Computed values

DFT (LDA) gives the GeSi3C3Sn (11-20) surface (R3m, rhombohedral) (5.0 Å film) a density of states within about 0.2 eV of the Fermi level of 0.289 states/eV per atom.
DFT-PBE predicts that the (11-20) surface of AgCuAl2 (R3m) (7.2 Å film) has a surface energy of 1.0 J/m2.
DFT-r2SCAN gives the CuCoSi4 (11-20) surface (R-3m, rhombohedral) (5.8 Å film) a density of states within about 0.2 eV of the Fermi level of 0.450 states/eV per atom.
DFT-PBEsol predicts that a silver dopant on a magnesium site (AgMg) in Lu2MgS4 (I4_1/amd, tetragonal) (1 in 4) (remark: doubtful) has a net spin moment of the cell of 0.163 μB and a largest spin moment on one atom of 0.027 μB.
RPBE predicts that the AgMgN (010) surface (Pnma, orthorhombic) (5.4 Å film) (remark: doubtful) has a work function of 4.0 eV.
PET-OMat-S+D3(BJ) (machine-learned potential) gives a cadmium dopant on an aluminum site (CdAl) (site 2 of 4) in Al4Se3S (P3m1, trigonal) (1 in 16) a substitution energy of 1.0 eV.
PBEsol+U gives a slab cut parallel to the (10-10) plane of Ti2O (dititanium monoxide) (about 10 Å thick, with Co for the outermost Ti) a density of states within about 0.2 eV of the Fermi level of 0.286 states/eV per atom, a spin polarisation near the Fermi level of 15.20 % and a largest spin moment on one atom of 1.748 μB.
rev-vdW-DF2 predicts that SnPb3O4 (Pm, monoclinic) has a formation energy of -1.3 eV/atom.
DFT-PBEsol predicts that the (110) surface of CoAuAgGa (P4mm) (8.2 Å film) has a mean distance to the nearest neighbour of 2.509 Å, a distance between the film's outermost nuclei of 6.625 Å and a shortest distance between two atoms of 2.298 Å.
DFT-PBEsol predicts that a neutral iron vacancy (VFe) in Ni3FeB4 (Pm, monoclinic) (32-atom cell) has a mean outward shift of the defect site's first shell of neighbours of 0.005 Å and a largest shift of a host atom of 0.112 Å.
DFT-r2SCAN predicts that Al substituting for Si (site 2 of 7) in Ge5Si7 (Cm) (7.14% Al) has a computed widest gap near the Fermi level of 0.569 eV and a computed gap between filled and empty levels of 0.000 eV.
DFT (LDA) gives an aluminum dopant on a tin site (AlSn) (next to 4 Sn) in Sn3Si7 (I-4m2, tetragonal) (16.7% Al) a density of states within about 0.4 eV of the Fermi level of 0.133 states/eV per atom.
PET-OMat-S (machine-learned potential) predicts that the (110) surface of zinc-blende CdSe (F-43m) (10.9 Å film) has a surface energy of 0.3 J/m2.
DFT-PBEsol gives a neutral Na vacancy in NaLiTa2O6 (R3) (40-atom cell, from the pure elements) a formation energy of 5.1 eV.
DFT-r2SCAN predicts that the AlSc4N5 (100) surface (C2/m, monoclinic) (4.5 Å film) has a work function of 3.6 eV.
HSE06@PBE predicts that the AgSbSeTe (11-20) surface (P3m1, trigonal) (6.4 Å film) has a computed smallest direct gap of 0.961 eV.
PET-MAD-S 1.6 (machine-learned potential) predicts that a nanosheet of PtSTe (P3m1, trigonal) (1 layer) (remark: doubtful: it includes the strain energy of another functional's geometry) has a formation energy of -0.3 eV/atom.
HSE06@PBE predicts that the (11-20) surface of Cd2SSe (P3m1) (6.4 Å film) has an ionization energy of 6.6 eV.
DFT-PBE gives neutral yttrium on the aluminum site (YAl) in Al2YN3 (P-3m1, trigonal) (24-atom cell, from the pure elements) a formation energy of 0.2 eV.
Stillinger-Weber (force field) predicts that wurtzite ZnTe (P63mc) has a volume of 28 Å³/atom. In experiments on it, the volume is 27.59 Å³/atom (diffraction).
SevenNet-l3i5 (machine-learned potential) gives Hf5N5S2 (C2/m) a bulk modulus of 156 GPa.
PBEsol0 gives TaSc3O7 (C222_1, orthorhombic) a computed band gap of 5.7 eV.
PBE+D3(BJ) predicts that a nanosheet of Sb6SSe2Te6 (Cm, monoclinic) (1 layer) has a cleavage energy of 0.5 J/m2.
r2SCAN+D4 gives a neutral O vacancy (next to 6 Mg) in MgZnO2 (R-3m) (32-atom cell) a computed widest gap near the Fermi level of 1.042 eV and a computed gap between filled and empty levels of 0.796 eV. Experiment gives Mg0.5Zn0.5O (alloy) a band gap of 4.5 eV (film, metastable solid solution).
optB86b-vdW predicts that the ZnHgS2 (11-20) surface (R3m, rhombohedral) (7.9 Å film) has an ionization energy of 6.0 eV.
HSE06@PBE predicts that a nanosheet of molybdic oxide-II (P2_1/m, monoclinic) (1 layer) has a computed band gap of 3.2 eV. When bulk MoO3 (Pnma) is measured, the band gap is 2.9 eV (direct).
DFT (LDA) predicts that WVS4 (P-6m2) has a density of states within about 0.4 eV of the Fermi level of 0.368 states/eV per atom, a spin polarisation near the Fermi level of -6.92 % and a largest spin moment on one atom of 0.503 μB.
HSE06@PBE predicts that a nanosheet of ZrSeS2 (Pm, monoclinic) (2 layers) has a computed smallest direct gap of 1.689 eV.
DFT-r2SCAN predicts that a slab cut parallel to the (110) plane of NaTl (sodium thallide) (about 8 Å thick, with Pb for the outermost Na) (remark: doubtful) has a density of states within about 0.2 eV of the Fermi level of 0.469 states/eV per atom.
DFT-PBE predicts that a (001) slab of Cu2Sb (dicopper antimonide) (P4/nmm, tetragonal) (18.4 Å film) has a mean distance to the nearest neighbour of 2.614 Å, a distance between the film's outermost nuclei of 16.18 Å and a shortest distance between two atoms of 2.538 Å.
HSE06+D3(BJ) predicts that Ge substituting for Ga (site 1 of 2) in In2Ga2Se3Te (P3m1) (12.5% Ge) (remark: doubtful) has a net spin moment of the cell of 0.000 μB and a largest spin moment on one atom of 0.000 μB.
AM05 gives the (100) surface of HfZrO4 (P21) (10.1 Å film) an ionization energy of 6.8 eV.